Calculated properties

indium gallium selenide InGa7Se8, two-dimensional crystal
functional: PBE0@PBE
calculated E_gap: 3.52 eV

rocksalt AgCl(001) surface, 5.4 Å thick film
functional: r2SCAN
calculated E_gap: 1.86 eV
experiment: bulk AgCl (Fm-3m): band gap = 3.2 eV (indirect)

PSi, two-dimensional crystal
functional: HSE06@PBE
calculated E_gap: 2.58 eV

cadmium zinc selenide CdZnSe2 (#8), (010) facet, 6.2 Å thick film
functional: LDA
calculated E_gap: 2.05 eV
experiment: bulk CdZnSe2 (alloy, F-43m): band gap = 2.1 eV (experimental value quoted from Adachi's 2009 compilation)

MoSeTe (#164), two-dimensional crystal, 2-layer
functional: PBEsol
calculated E_gap: 1.11 eV

tungsten molybdenum oxide WMoO6 (#31)
functional: HSE06@PBE
calculated E_gap: 3.00 eV

rocksalt PbSe(001) surface, 12.5 Å thick film
functional: PBE
calculated E_gap: 1.04 eV
experiment: bulk PbSe (Fm-3m): band gap = 0.28 eV (300 K)

3R-MoSe2 (#160), two-dimensional crystal, 2-layer
functional: LDA
calculated E_gap: 1.05 eV
experiment: MoSe2 (3-layer polytype, R3m): optical gap = 1.51 eV (nanostructure, 2 layers, photoluminescence)

hexagonal CrSi2(0001) surface, 4.2 Å thick film
functional: r2SCAN
calculated E_gap: 0.00 eV
experiment: bulk CrSi2 (P6222): band gap = 0.3 eV (approximate value)

2H-MoTe2 (P63/mmc)
functional: HSE06@PBE
calculated E_gap: 1.06 eV
experiment: band gap = 1.0 eV (indirect, bulk)

GeS (#160)
functional: HSE06@PBE
calculated E_gap: 0.32 eV
experiment: GeS (orthorhombic, Pnma): band gap = 1.8 eV

hafnium titanium sulfide HfTiS4 (#10), two-dimensional crystal, 1-layer slab
functional: PBE+D3(BJ)
calculated E_gap: 0.38 eV

titanium cobalt silicide Ti3Co2Si3 (#63)
functional: PBEsol
calculated E_gap: 0.00 eV

α-Mg(10-10) surface, 22.0 Å thick film
functional: PBEsol
calculated E_gap: 0.00 eV
experiment: bulk Mg (hex, P63/mmc): band gap = 0 eV (a metal, no gap)

B1 CdO(001) surface, 4.7 Å thick film
functional: PBEsol
calculated E_gap: 0.00 eV
experiment: bulk CdO (Fm-3m): optical gap = 2.1 eV (mostly optical values, may exceed electronic gap)

BiSbSeTe2 (#160), two-dimensional crystal, 1-layer slab
functional: PBE+D3(BJ)
calculated E_gap: 0.75 eV